Computed values

Within HSE06, LiRh2Ga (space group Fm-3m) is found to have a D(E) averaged from about 0.2 eV below to about 0.2 eV above E_F of 0.376 states/eV per atom and a mean Fermi velocity ⟨v_F⟩ of 9.138 10⁵ m/s.

Sn2NiAuPd (space group P3m1) was studied in HISS, where its D(E) averaged from about 0.2 eV below to about 0.2 eV above E_F equals 0.245 states/eV per atom.

Au2Cu3In (space group P-62m) was studied in r2SCAN, where its D(E) averaged from about 0.2 eV below to about 0.2 eV above E_F equals 0.326 states/eV per atom, its Drude ħω_p (rms average over x, y and z) equals 7.732 eV, its intraband plasma frequency ω_p (E ∥ ab) equals 7.445 eV, its Drude plasma energy ħω_p along the c axis equals 8.277 eV, its product of resistivity and electron mean free path, averaged over directions equals 8.895 10⁻¹⁶ Ω m² and its resistivity–mean free path product in the basal plane equals 9.292 10⁻¹⁶ Ω m².

Within HSE06, GaNi2Cd (space group P4/mmm) (on the lattice of MgNi2Ga) is found to have a D(E) averaged from about 0.2 eV below to about 0.2 eV above E_F of 0.377 states/eV per atom and a mean Fermi velocity ⟨v_F⟩ of 7.358 10⁵ m/s.

PdNi3Si4 (space group Amm2) was studied in HSE06, where its D(E) averaged from about 0.2 eV below to about 0.2 eV above E_F equals 0.199 states/eV per atom.

Within PBEsol+SOC, FePt2 (space group Immm) is found to have a D(E) averaged from about 0.2 eV below to about 0.2 eV above E_F of 0.881 states/eV per atom, a max. atomic spin moment m_s of 2.987 μB and a maximum absolute site-resolved orbital moment m_orb of 0.078 μB.

As measured, unstrained VFe (CsCl type, ordered, Pm-3m) has an ordered moment of 1.14 μB (for Fe, approximate, derived from sublattice moments of 80% ordered sample). Within LDA, VFe (space group Pm-3m) (-2% biaxial strain in the (001) plane) is found to have a D(E) averaged from about 0.2 eV below to about 0.2 eV above E_F of 1.540 states/eV per atom, a mean Fermi velocity ⟨v_F⟩ of 2.559 10⁵ m/s, a spin polarization near the Fermi level of 42.85 %, a max. atomic spin moment m_s of 0.611 μB and a direction-averaged in-plane stress σ_ip (positive for tension) of -2.314 GPa.

PdF3 (space group R-3c) (+1.8% shear strain between [1-100] and [11-20]) was studied in r2SCAN+SOC, where its D(E) averaged from about 0.2 eV below to about 0.2 eV above E_F equals 0.559 states/eV per atom.

Within LDA, ordered Ba0.5Sr0.5Cu2 (space group Immm) is found to have a D(E) averaged from about 0.2 eV below to about 0.2 eV above E_F of 0.411 states/eV per atom.

ZnTi4 (space group I4/mmm) was studied in PBEsol, where its D(E) averaged from about 0.2 eV below to about 0.2 eV above E_F equals 1.200 states/eV per atom, its G_VRH equals 42.84 GPa, its Young's modulus E in the Hill approximation equals 114.4 GPa, its C11 equals 167.0 GPa, its C12 equals 72.02 GPa and its C13 equals 103.6 GPa.

Experimentally, unstrained TaC (Fm-3m) has a plasma energy of 7.9 eV (fit to optical phase data). Within PBEsol, rock salt TaC (+4.5% uniaxial strain along [110]) is found to have a D(E) averaged from about 0.2 eV below to about 0.2 eV above E_F of 0.318 states/eV per atom, a mean Fermi velocity ⟨v_F⟩ of 9.288 10⁵ m/s, a Drude ħω_p (rms average over x, y and z) of 8.164 eV, a product of resistivity and electron mean free path, averaged over directions of 7.019 10⁻¹⁶ Ω m² and a σ_uniaxial (tensile > 0) of 20.31 GPa.

Al2AuTi3 (space group P4/mmm) was studied in LDA, where its D(E) averaged from about 0.2 eV below to about 0.2 eV above E_F equals 0.910 states/eV per atom.